First-principles data

* tetragonal AgBr2Cl4Fr2Y (I4/mmm, No. 139): DFT-PBEsol min. optical phonon freq. at Γ (imag. as negative) 14.97 cm⁻¹, ⟨ε_∞⟩ 3.561, direction-averaged n(0) 1.887, birefringence (n_e − n_o) 0.050
* monoclinic Ga2InS3Sc6 (C2/m, No. 12): DFT-r2SCAN near-Fermi-level density of states (DOS, window half-width ≈ 0.4 eV) 0.418 states/eV per atom, highest Γ-point phonon frequency of the simulation cell 358.2 cm⁻¹, excess enthalpy over a mechanical mixture of R-3m Sc2InS and R-3m Sc2GaS 21.26 meV/atom
* orthorhombic Al5N2PSb2 (Imm2, No. 44): TPSS near-Fermi-level density of states (DOS, window half-width ≈ 0.2 eV) 0.293 states/eV per atom
* tetragonal BaGa3Si (I4mm, No. 107): DFT-r2SCAN cell length a 4.645 angstrom, c-axis lattice parameter 10.15 angstrom, crystallographic density D_x 5.681 g/cm^3, average distance from each atom to its closest neighbor 2.751 angstrom, mean bond length at the Ga site for 4-fold coordination 2.641 angstrom
* α-quartz GeO2 (P3121, No. 152), -1.5% biaxial strain in the (0001) plane: rigid-ion Morse (force field) volume 16.1 Å3/atom [measured: unstrained GeO2 (P3221): volume = 13.53 Å³/atom (diffraction)]
* Na3TeF (Pm-3m), -1.6% biaxial strain in the (001) plane: DFT (LDA) volume 18.6 Å3/atom
* tetragonal AlRu (P42/mmc, No. 131): PBEsol+DMFT largest persistent d-electron local moment in the paramagnet 0.237 μB, maximum instantaneous local moment of a d shell 1.528 μB, quasiparticle mass renormalisation 1.265
* HfAuAl (F-43m), +0.5% biaxial strain in the (001) plane: DD-r²SCANH calculated band-gap energy 0.96 eV
* cubic O6OsRb2Sr (Fm-3m, No. 225), on the lattice of K2SrOsO6: DFT-PBEsol min. optical phonon freq. at Γ (imag. as negative) 64.08 cm⁻¹
* tetragonal Ga2Te5 (I4/m, No. 87), +2.4% biaxial strain in the (001) plane: DFT-r2SCAN E(ε) − E(0) 3.326 meV/atom, mean in-plane normal stress in the tension-positive convention 0.691 GPa
* KIn3F4 (Pm): DFT-r2SCAN calculated band-gap energy 1.69 eV
* tetragonal CuGe2SiSr (I4mm, No. 107): DFT-PBEsol (remark: without LO-TO splitting) top zone-centre optical mode 325 cm⁻¹
* tetragonal BNiRh2Y (P4/mmm, No. 123), +2% uniaxial strain along [100]: DFT-r2SCAN (remark: without LO-TO splitting) top zone-centre optical mode 537 cm⁻¹
* CdZn3TeSe3 (Pm): DFT-PBEsol VRH shear modulus G 23.36 GPa, E_VRH 61.65 GPa, highest Γ-point phonon frequency of the simulation cell 215.8 cm⁻¹, excess enthalpy over a mechanical mixture of Pmm2 CdZn3Se4 and Pmm2 CdZn3Te4 14.21 meV/atom, Hill-averaged Poisson ratio 0.320, longitudinal sound speed in the polycrystalline material 3.973 km/s
* monoclinic PbSiSnSr2 (Pm, No. 6), -2.4% biaxial strain in the (010) plane: DFT-PBEsol (remark: without LO-TO splitting) top zone-centre optical mode 297 cm⁻¹
* RhAl3S6 (R-3), -0.8% uniaxial strain along [0001]: r²SCAN+SOC calculated band-gap energy 1.27 eV
* cubic AuFe4Zr (F-43m, No. 216), -1% biaxial strain in the (001) plane: EAM (force field) min. optical phonon freq. at Γ (imag. as negative) 131.6 cm⁻¹
* tetragonal CaPd2Zn2 (I4/mmm, No. 139): HSE12 min. optical phonon freq. at Γ (imag. as negative) 75.52 cm⁻¹
* Fe2Rh (Fd-3m): rSCAN volume 12.7 Å3/atom
* tetragonal MgSc2Sn (P4/mmm, No. 123): DFT-r2SCAN near-Fermi-level density of states (DOS, window half-width ≈ 0.2 eV) 1.004 states/eV per atom, average band velocity magnitude at E_F 2.783 10⁵ m/s, directionally averaged bare plasma frequency 3.660 eV, bare in-plane plasma frequency ω_p,ab 3.813 eV, Drude plasma frequency for light polarized along c 3.333 eV, mean ρ_0 × λ over crystal directions 15.16 10⁻¹⁶ Ω m²
* rhombohedral ordered PbSe0.5Te0.5 (R-3m, No. 166): N12 volume 31.5 Å3/atom
* triclinic Cl2I2PbSn (P-1, No. 2): r²SCAN+rVV10 electron band mass 0.44 m₀
* cubic Pt3V (Pm-3m, No. 221): DFT (LDA) near-Fermi-level density of states (DOS, window half-width ≈ 0.2 eV) 1.067 states/eV per atom, average band velocity magnitude at E_F 2.508 10⁵ m/s, spin polarization near the Fermi level 73.31 %, maximum atom-resolved spin moment 1.276 μB [measured: Pt3V (phase not stated): ordered moment = 1 μB (for V, 1.7 K, atomically ordered)]
* tetragonal AlBaGa2Zn (I-4m2, No. 119), +1% uniaxial strain along [001]: DFT-PBEsol (remark: without LO-TO splitting) top zone-centre optical mode 250 cm⁻¹